{"formula": "HgCdSe2", "sg": "#115", "case": "(001) biaxial strain, ε = -4.5%", "xc": "LDA", "remark": "without LO-TO splitting", "highest Γ-point phonon frequency [cm-1]": 194}
{"formula": "SnGe3HfSiAs8", "sg": "#6", "xc": "PET-OMAD-S (machine-learned potential)", "remark": "without LO-TO splitting", "highest Γ-point phonon frequency [cm-1]": 410}
{"formula": "GaInLa2O6", "sg": "#146", "xc": "GGA-PBEsol", "remark": "without LO-TO splitting", "highest Γ-point phonon frequency [cm-1]": 583}
{"formula": "Pb4TeSe3", "sg": "#221", "case": "under uniaxial strain of -2.4% in the [111] direction", "xc": "GGA-PBEsol", "remark": "without LO-TO splitting", "highest Γ-point phonon frequency [cm-1]": 110}
{"formula": "CuAgO", "sg": "#67", "case": "[001] axis strained by +2%, remaining dimensions unchanged", "xc": "GGA-PBEsol", "remark": "without LO-TO splitting", "highest Γ-point phonon frequency [cm-1]": 666}
{"formula": "zinc-blende SiSn", "xc": "GGA-PBE", "remark": "without LO-TO splitting", "highest Γ-point phonon frequency [cm-1]": 334}
{"formula": "BiSbS3", "case": "nanosheet, biaxially strained in plane by +0.8%", "xc": "GGA-PBEsol", "remark": "without LO-TO splitting", "highest Γ-point phonon frequency [cm-1]": 270}
{"formula": "ZnLiF3", "sg": "#62", "xc": "GGA-PBEsol", "remark": "without LO-TO splitting", "highest Γ-point phonon frequency [cm-1]": 500}
{"formula": "B2 CoAl", "sg": "Pm-3m", "case": "at 6 GPa", "xc": "GGA-PBE", "remark": "without LO-TO splitting", "highest Γ-point phonon frequency [cm-1]": 346}
{"formula": "AlB2P2Sb", "sg": "#156", "xc": "PBE+D3(BJ)", "remark": "without LO-TO splitting", "highest Γ-point phonon frequency [cm-1]": 717}
{"formula": "Cu3Co", "sg": "#67", "xc": "PET-OMat-S (machine-learned potential)", "remark": "without LO-TO splitting", "highest Γ-point phonon frequency [cm-1]": 277}
{"formula": "Ag3In", "sg": "P-3m1", "case": "+2.4% biaxial strain in the (0001) plane, other dimensions held", "xc": "GGA-PBEsol", "remark": "without LO-TO splitting", "highest Γ-point phonon frequency [cm-1]": 156}
{"formula": "HfZnP2", "sg": "#160", "xc": "GGA-PBE", "remark": "without LO-TO splitting", "highest Γ-point phonon frequency [cm-1]": 362}
{"formula": "SnPbLa2O6", "sg": "#148", "xc": "LDA", "remark": "without LO-TO splitting", "highest Γ-point phonon frequency [cm-1]": 595}
{"formula": "GeSi5", "sg": "#164", "xc": "GGA-PBEsol", "remark": "without LO-TO splitting", "highest Γ-point phonon frequency [cm-1]": 495}
{"formula": "TiZrBa2O6", "sg": "#99", "case": "under uniaxial strain of -1% in the [100] direction", "xc": "rigid-ion Morse (force field)", "remark": "without LO-TO splitting", "highest Γ-point phonon frequency [cm-1]": 842}
{"formula": "rock-salt GaAs", "sg": "Fm-3m", "measured": "GaAs (F-43m): highest zone-centre phonon 269 cm⁻¹ (far-infrared ellipsometry)", "xc": "GGA-PBEsol", "remark": "without LO-TO splitting", "highest Γ-point phonon frequency [cm-1]": 127}
{"formula": "CSi9", "sg": "#119", "xc": "GFN1-xTB (tight binding)", "remark": "without LO-TO splitting", "highest Γ-point phonon frequency [cm-1]": 485}
{"formula": "ZnMnCd2Te4", "sg": "#8", "xc": "SevenNet-0+D3(BJ) (machine-learned potential)", "remark": "without LO-TO splitting", "highest Γ-point phonon frequency [cm-1]": 186}
{"formula": "WMg", "sg": "#65", "xc": "PET-OMat-S (machine-learned potential)", "remark": "without LO-TO splitting", "highest Γ-point phonon frequency [cm-1]": 287}
{"formula": "MoSSe", "sg": "P3m1", "measured": "MoSSe (Janus 2H-type monolayer, P3m1): highest zone-centre phonon 441 cm⁻¹ (monolayer, 298 K, Raman)", "xc": "LDA", "remark": "without LO-TO splitting", "highest Γ-point phonon frequency [cm-1]": 394}
{"formula": "NdCoB2", "sg": "Pmn21", "xc": "PET-OMat-S (machine-learned potential)", "remark": "without LO-TO splitting", "highest Γ-point phonon frequency [cm-1]": 1030}
{"formula": "YB6", "sg": "Pm-3m", "xc": "PET-MAD-S 1.6 (machine-learned potential)", "remark": "without LO-TO splitting", "highest Γ-point phonon frequency [cm-1]": 1376}
{"formula": "Pd2BaP2", "sg": "#123", "case": "at p = 2 GPa", "xc": "CHGNet 0.3.0 (machine-learned potential)", "remark": "without LO-TO splitting", "highest Γ-point phonon frequency [cm-1]": 287}
{"formula": "RbNbSe3", "sg": "Amm2", "xc": "SevenNet-l3i5 (machine-learned potential)", "remark": "without LO-TO splitting", "highest Γ-point phonon frequency [cm-1]": 263}
{"formula": "tiemannite (mercuric selenide)", "case": "(111) biaxial strain, ε = -1.2%", "measured": "unstrained HgSe (F-43m): highest zone-centre phonon 133 cm⁻¹ (90 K, Raman scattering)", "xc": "r²SCAN", "remark": "without LO-TO splitting", "highest Γ-point phonon frequency [cm-1]": 120}
{"formula": "SnGeO4", "sg": "#65", "case": "+1% biaxial (001) strain at constant perpendicular cell length", "xc": "PET-MAD-S 1.6 (machine-learned potential)", "remark": "without LO-TO splitting", "highest Γ-point phonon frequency [cm-1]": 777}
{"formula": "BST50", "sg": "#99", "xc": "r2SCAN+D3(BJ)", "remark": "without LO-TO splitting", "highest Γ-point phonon frequency [cm-1]": 775}
{"formula": "ZnMgTe2", "sg": "#31", "xc": "GGA-PBEsol", "remark": "without LO-TO splitting", "highest Γ-point phonon frequency [cm-1]": 267}
{"formula": "Zr2LaNaO6", "sg": "#44", "case": "(001) biaxial strain, ε = +3.6%", "xc": "SevenNet-0 (machine-learned potential)", "remark": "without LO-TO splitting", "highest Γ-point phonon frequency [cm-1]": 717}
{"formula": "gamma-indium monoselenide", "sg": "#160", "case": "at p = 3 GPa", "measured": "InSe (γ (3R), R3m) at ambient pressure: highest zone-centre phonon 225 cm⁻¹ (single crystal, A1 nonpolar mode, Raman scattering)", "xc": "PBE+D3(BJ)", "remark": "without LO-TO splitting", "highest Γ-point phonon frequency [cm-1]": 236}
{"formula": "NiFe9", "sg": "P-6m2", "xc": "MACE-MPA-0 (machine-learned potential)", "remark": "without LO-TO splitting", "highest Γ-point phonon frequency [cm-1]": 210}